We ran r2SCAN+rVV10 on Mg4ZnO5 [C2/m] and found that its calculated density is 4.33 g cm⁻³, its signed distance to the hull of all other phases (positive above) is 14 meV/atom and its E_coh is 5.06 eV atom⁻¹.

We ran DFT (r2SCAN) on the (12-30) facet of hexagonal WSe [P63/m] and found that its work function Φ is 5.44 eV.

We ran DFT (r2SCAN) on tetragonal Sc2BiO [P4/nmm] and found that its computed band gap Eg is 0.00 eV.

When the (0001) facet of rhombohedral BaNiAl4Si2 [R-3m] (NM calculation) is calculated with DFT (r2SCAN), the work function Φ is 1.75 eV.

When tetragonal ordered GeSe1.5S0.5 [I41/acd] is calculated with hybrid DFT (HSE06), the computed band gap Eg is 2.29 eV.

We ran r2SCAN+rVV10, without spin-orbit coupling, averaged at 300 K, over all directions on Cs2AgI3 [Pnma] and found that its ⟨mh*⟩ is 2.81 m0.

We ran r2SCAN+D4 on the (1-10) facet of triclinic (C16H17ONSe)(C16H17O2N) [P1] and found that its surface formation energy is 0.11 J m⁻².

When L12 Pt3Zn [Pm-3m] is calculated with DFT (r2SCAN), the cell volume per atom is 14.8 Å^3/atom. Experimentally, Pt3Zn (Pm-3m) has a volume of 14.75 Å³/atom (diffraction).

We ran hybrid DFT (HSE06) on tetragonal KYZrO4 [P-421m] and found that its computed lowest direct bandgap is 5.12 eV.

We ran DFT (r2SCAN) on NiPtGeSi [Pmn21] and found that its cell volume per atom is 14.3 Å^3/atom.

We ran DFT (r2SCAN) on the (101) facet of triclinic PdAlF6 [P-1] and found that its surface formation energy is 0.57 J m⁻².

We ran DFT (r2SCAN) on the (10-12) facet of hexagonal BaIr2O6 [P63/mcm] and found that its surface formation energy is 0.79 J m⁻².

We ran r2SCAN+rVV10 on monoclinic PdRuSbTe3 [P21] and found that its shear modulus of elasticity is 55 GPa and its elastic modulus (E) is 141 GPa.

When hexagonal Y2Ni9B [P6/mmm] is calculated with DFT (r2SCAN) (remark: the magnetic order is undecided), the maximum local moment m_max is 0.49 Bohr magnetons, the magnetisation μ0M is 0.00 T, the absolute spin polarisation at the Fermi level is 0.00 % and the magnetic energy difference ΔE = E_other − EFM (lowest-energy other order) is -1 meV per magnetic atom.

When Si3C2 [Pnna] is calculated with DFT (r2SCAN), the total magnetic moment per atom is 0.00 μB/atom.

When trigonal RbHf2N3 [P-3m1] is calculated with DFT (r2SCAN), the cell volume per atom is 14.4 Å^3/atom.